1. AlB₂As₃ (Cmc2₁), P = 16 GPa: LDA density of states within about 0.4 eV of the Fermi energy 0.052 states/eV per atom
2. HfZrGe2Se8 (C222): PBE density of states within about 0.4 eV of the Fermi energy 0.543 states/eV per atom
3. HfZr₃Ti₂N₆ (P3̄m1), uniaxially strained by +1% along [112̄0]: PBEsol density of states within about 0.4 eV of the Fermi energy 0.343 states/eV per atom, energy difference ΔE with respect to the unstrained lattice 1.244 meV per atom, uniaxial stress (+ tensile, − compressive) 3.755 GPa
4. ZrTiCu₂ (P4mm), under biaxial strain of +1% in the (001) plane: PBE density of states within about 0.4 eV of the Fermi energy 1.014 states/eV per atom, near-E_F spin polarization -1.60 %, highest spin moment of any atom 1.106 μB
5. MoC (P3m1), +3% biaxial strain in the (0001) plane: LDA (remark: doubtful: the average over energy may be far from the value at the Fermi level itself, and can even change the other way) density of states within about 0.4 eV of the Fermi energy 0.448 states/eV per atom
6. Ta₂MoC₃ (C2/m), uniaxially strained by -1.5% along [001]: PBEsol density of states within about 0.4 eV of the Fermi energy 0.392 states/eV per atom, energy difference ΔE with respect to the unstrained lattice 3.575 meV per atom, uniaxial stress (+ tensile, − compressive) -7.194 GPa
7. PdCrO₂ (C2/m): TPSS density of states within about 0.4 eV of the Fermi energy 0.224 states/eV per atom, highest spin moment of any atom 2.608 μB; vs experiment: PdCrO2 (R-3m): ordered moment 2.2 μB (for Cr, at 2 K, by neutron diffraction, on a single crystal)
8. T2-V₅B₂Si, +2% biaxial strain parallel to (001), zero out-of-plane strain: WC density of states within about 0.4 eV of the Fermi energy 0.516 states/eV per atom
9. Ta₃VS₁₀ (Pm), P = 5 GPa: PBEsol density of states within about 0.4 eV of the Fermi energy 0.325 states/eV per atom
10. Sr₂ZrRuO₆ (P4/mbm): PBE density of states within about 0.4 eV of the Fermi energy 0.265 states/eV per atom, near-E_F spin polarization -47.33 %, highest spin moment of any atom 1.395 μB, energy relative to the I4/m ordering 15.81 meV per atom
11. VW2MoS8 (P3m1): rSCAN density of states within about 0.4 eV of the Fermi energy 0.086 states/eV per atom, near-E_F spin polarization -34.74 %, highest spin moment of any atom 0.953 μB
12. BaFe₂Al₉ (P6/mmm), under biaxial strain of -1.5% in the (0001) plane: BLYP (remark: doubtful) density of states within about 0.4 eV of the Fermi energy 0.527 states/eV per atom
13. W₂Mo₂BP (P2₁), uniaxially strained by +1.5% along [100]: r²SCAN density of states within about 0.4 eV of the Fermi energy 0.502 states/eV per atom, energy difference ΔE with respect to the unstrained lattice 3.534 meV per atom, uniaxial stress (+ tensile, − compressive) 5.314 GPa
14. RhCoAs (Pnma), uniaxially strained by +1.2% along [010]: PBE density of states within about 0.4 eV of the Fermi energy 0.833 states/eV per atom, near-E_F spin polarization -23.64 %, highest spin moment of any atom 0.382 μB, energy difference ΔE with respect to the unstrained lattice 0.964 meV per atom, uniaxial stress (+ tensile, − compressive) 2.038 GPa
15. thiospinel CuTi₂S₄ (Fd3̄m): PBE (remark: doubtful) density of states within about 0.4 eV of the Fermi energy 0.480 states/eV per atom
16. HfZrNb₂O₈ (P4̄m2), under biaxial strain of +1.5% in the (001) plane: PBEsol (remark: doubtful) density of states within about 0.4 eV of the Fermi energy 0.503 states/eV per atom
17. YCr₆Ge₆ (P6/mmm), uniaxially strained by +1% along [0001]: PBE density of states within about 0.4 eV of the Fermi energy 0.784 states/eV per atom
18. Cu6Sn5 (C2/c), -1.5% biaxial strain in the (001) plane: r²SCAN density of states within about 0.4 eV of the Fermi energy 0.308 states/eV per atom, energy difference ΔE with respect to the unstrained lattice 4.502 meV per atom, average in-plane stress (tensile positive) -2.663 GPa
19. CuGa4 (Im-3m): PBE density of states within about 0.4 eV of the Fermi energy 0.392 states/eV per atom
20. Co₄AlSiO₈ (F4̄3m), uniaxially strained by +2.4% along [111]: PBE density of states within about 0.4 eV of the Fermi energy 0.589 states/eV per atom, near-E_F spin polarization -89.03 %, highest spin moment of any atom 2.631 μB, energy difference ΔE with respect to the unstrained lattice 3.468 meV per atom, uniaxial stress (+ tensile, − compressive) 4.789 GPa
21. HfZrN₂ (P4/nmm): LDA density of states within about 0.4 eV of the Fermi energy 0.306 states/eV per atom
22. TiVO₄ (Pnc2), uniaxially strained by -2% along [001]: PBEsol density of states within about 0.4 eV of the Fermi energy 0.418 states/eV per atom, near-E_F spin polarization 91.49 %, highest spin moment of any atom 0.936 μB, energy difference ΔE with respect to the unstrained lattice 3.082 meV per atom, uniaxial stress (+ tensile, − compressive) -4.832 GPa
23. Cu₂NiSe₃ (P6̄m2), P = 6 GPa: r²SCAN (remark: doubtful) density of states within about 0.4 eV of the Fermi energy 0.551 states/eV per atom, near-E_F spin polarization -30.20 %
24. klockmannite CuSe, under biaxial strain of +1.2% in the (0001) plane: PBEsol density of states within about 0.4 eV of the Fermi energy 0.335 states/eV per atom
25. Ta3CN2 (Ima2): MS2 density of states within about 0.4 eV of the Fermi energy 0.210 states/eV per atom
26. MnPtTe₂ (P3̄m1), uniaxially strained by +0.75% along [112̄0]: PBE density of states within about 0.4 eV of the Fermi energy 0.648 states/eV per atom, highest spin moment of any atom 3.598 μB, energy difference ΔE with respect to the unstrained lattice -0.037 meV per atom, uniaxial stress (+ tensile, − compressive) 0.134 GPa
27. TiFe₂Co₂Ni₇ (P4̄m2), fixed MnFe₂Co₂Ni₇ cell: MS2 density of states within about 0.4 eV of the Fermi energy 0.435 states/eV per atom, near-E_F spin polarization -30.52 %, highest spin moment of any atom 3.039 μB
28. Sn₃MoSe₈ (P6̄m2): LDA density of states within about 0.4 eV of the Fermi energy 0.485 states/eV per atom
29. Pt6STe5 (Cm), +3.6% shear strain between [100] and [010]: PBEsol density of states within about 0.4 eV of the Fermi energy 0.465 states/eV per atom, energy difference ΔE with respect to the unstrained lattice 2.792 meV per atom, shear stress component 1.163 GPa
30. MgNiCr₄O₈ (F4̄3m), under biaxial strain of +3.6% in the (111) plane: rSCAN (remark: doubtful) density of states within about 0.4 eV of the Fermi energy 0.343 states/eV per atom, near-E_F spin polarization 3.34 %
31. NbMo₃S₈ (Imm2), +2.4% biaxial strain parallel to (010), zero out-of-plane strain: LDA (remark: doubtful) density of states within about 0.4 eV of the Fermi energy 0.235 states/eV per atom
32. NbSTe (F4̄3m): r²SCAN density of states within about 0.4 eV of the Fermi energy 0.661 states/eV per atom